First-principles data

Ba₂BiTaO₆ (No. 12)
functional: r²SCAN
computed electronic band gap: 2.8 eV
measured: Ba2BiTaO6 (R-3): band gap = 3.2 eV (film, 40 nm, optical absorption)

dicalcium cuprate (Ca₂CuO₃) (No. 71), (100) plane strained biaxially by +1%
functional: GGA-PBEsol
remark: without LO-TO splitting
highest optical phonon frequency at Γ: 619 cm^-1
measured: unstrained Ca2CuO3 (Immm): highest zone-centre phonon = 670 cm⁻¹ (powder, FTIR transmission)

BaSrSi (No. 216)
functional: vdW-DF2
remark: doubtful: the gap is so narrow that the bands may be inverted
me*: 1.35 m₀

CaMgGa₂ (No. 225)
functional: HSE
remark: doubtful: it includes the strain energy of another functional's geometry
enthalpy of formation: -0.3 eV/atom